DFT results

[optB86b-vdW] alpha-Na₂IrO₃: volume per atom = 11.4 Å³ per atom
[PET-OMATPES (a learned potential that was trained on r2SCAN), at its own relaxed structure and not DFT's] α-CaF₂: volume per atom = 13.5 Å³ per atom; vs experiment: volume 13.50 Å³/atom (100 K, diffraction)